compound, symmetry, case, experiment, functional, remark, calculated minimum direct band gap [eV]
rhombohedral Al2AsSb, R3m, -, -, HSE06@PBE, -, 0.993
monoclinic Ga5AlN2P4, Cm, "-3% uniaxial strain along [010], other dimensions held", -, HSE06@PBE, -, 0.971
trigonal AlLuO3 (aluminum lutetium oxide), P3m1, -, -, r2SCAN, -, 3.013
orthorhombic Si3Ge2Sn, Imm2, "+2.4% biaxial strain in the (001) plane, other dimensions held", -, LDA, doubtful: the gap is so narrow that the bands may be crossed or inverted, 0.051
cubic Li8SeS3, Pm-3m, -, -, HSE06@PBE, -, 3.993
fluorite ZrO2, -, -, "ZrO2 (monoclinic, P21/c): smallest direct gap 5.3 eV (electron energy loss spectroscopy)", HSE06@PBE, -, 5.730
monoclinic MgCd2ZnTe4 (magnesium cadmium zinc telluride), Cm, +1% uniaxial strain along [001], -, LDA, -, 0.834
monoclinic Mg2SiMoO7, Cm, -, -, HSE06, -, 4.107
LiFeNbO4, Imma, no spin, -, r2SCAN, -, 0.272
cubic Na2TaNbO6 (sodium tantalum niobium oxide), Fm-3m, -, -, PBE0, -, 3.994
cubic Cs2NaAlCl6 (cesium sodium aluminum chloride), Fm-3m, -, -, LAK, -, 5.074
Zr3Se5S, -, "nanosheet, on the lattice of Sn3Se5S", -, HSE03, -, 1.865
trigonal GaAl3N4 (gallium aluminum nitride), P3m1, -0.5% biaxial strain in the (0001) plane, "GaAl3N4 (alloy, P63mc): band gap 5.2 eV (film, doped, 295 K, photoluminescence)", GW (G0W0 from PBEsol), -, 4.861
cubic PbTiO3, Pm-3m, -, -, PBE, -, 1.658
PbSi4C5, R3m, -, -, HSE06, -, 1.799
orthorhombic AlTaO4 (aluminum tantalum oxide), Pbcn, -1.6% biaxial strain in the (010) plane, -, HSE06, -, 4.995
monoclinic MgZn3O4 (magnesium zinc oxide), Cc, -1% biaxial strain in the (001) plane, "Mg0.25Zn0.75O (alloy, wurtzite, P63mc): band gap 3.8 eV (film, 300 K, optical absorption)", r2SCAN, -, 1.838
orthorhombic B2AsSb, Pmm2, -, -, r2SCAN, -, 0.796
WCrO6 (tungsten chromium oxide), -, "nanosheet, on the lattice of WMoO6", -, PBE, doubtful, 1.129
tetragonal HfO2 (hafnium oxide), P42/nmc, -, HfO2 (phase not stated): smallest direct gap 5.9 eV, HSEsol, -, 6.310
tetragonal Cs3BrI2, P4/mmm, -, -, LDA, -, 3.670
SiGe7, Pmm2, -, -, HSE06, "doubtful: the step to a band edge, which was taken from another method's bands, may not hold here", 0.789
hexagonal MoSSe, P-6m2, +0.8% biaxial strain in the (0001) plane, -, HSE06, -, 1.140
zinc-blende CdTe, F-43m, "-3% biaxial strain in the (001) plane, other dimensions held", unstrained CdTe (F-43m): band gap 1.56 eV (0 K), PBE0, -, 2.242